DFT results

Experiment gives Mg2Si (Fm-3m) a volume of 21.34 Å³/atom (diffraction). At the DFT (r2SCAN) level, Mg2Si (space group Fm-3m) shows an average volume per atom of 21 Å^3/atom.

In experiments on Bi2Ga4O9 (Pbam), the volume is 12.96 Å³/atom (diffraction). At the r2SCAN+D4 level, Bi2Ga4O9 (space group Pbam) shows an average volume per atom of 13 Å^3/atom.